Computed values

With PBE+D3(BJ), we obtain for Mo$_{4}$S$_{5}$Se$_{3}$ (Pm, no. 6) an atomic volume of 18.3 A^3/atom.
With PBEsol, we obtain for fcc Al an atomic volume of 16.1 A^3/atom. Measurements on it find a volume of 16.41 Å³/atom (diffraction).
With PBE+D3(BJ), we obtain for YNbSe$_{2}$Te$_{2}$ (P$\bar{6}$m2, no. 187) an atomic volume of 26.1 A^3/atom.
With r2SCAN+D3(BJ), we obtain for Al$_{2}$SeS (P3m1, no. 156) an atomic volume of 23.2 A^3/atom.